crystal & space group & system & lab value & method & remark & result \\
\hline
trigonal ordered In0.75Al0.25Sb & P3m1 & - & - & PW91 & doubtful: it includes the strain energy of another functional's geometry & E_form -0.1 eV/atom \\
cubic ZnMgY4S8 & F-43m & - & - & r2SCAN meta-GGA & - & theoretical lowest direct bandgap 1.609 eV \\
trigonal Te & - & - & C44 32.7 GPa (single crystal), Poisson's ratio 0.33 (hexagonal), longitudinal speed of sound 2610 m/s (hexagonal, 293 K), transverse speed of sound 1.41 km/s (polycrystal, 98% dense, ultrasonic pulse-echo), Debye temperature 153 K (trigonal) & PBE+D3(BJ) & - & elastic stiffness coefficient c44 47.10 GPa; Poisson's ratio from the Hill-averaged bulk and shear moduli 0.231; polycrystalline longitudinal sound velocity 3.209 km/s; polycrystalline shear wave velocity 1.897 km/s; elastic Debye temperature θ_D 196.9 K \\
tetragonal ordered Sc0.6Ga0.4N & I4/mmm & +2.4% biaxial strain in the (001) plane & - & HSE06 hybrid DFT & - & theoretical lowest direct bandgap 1.572 eV \\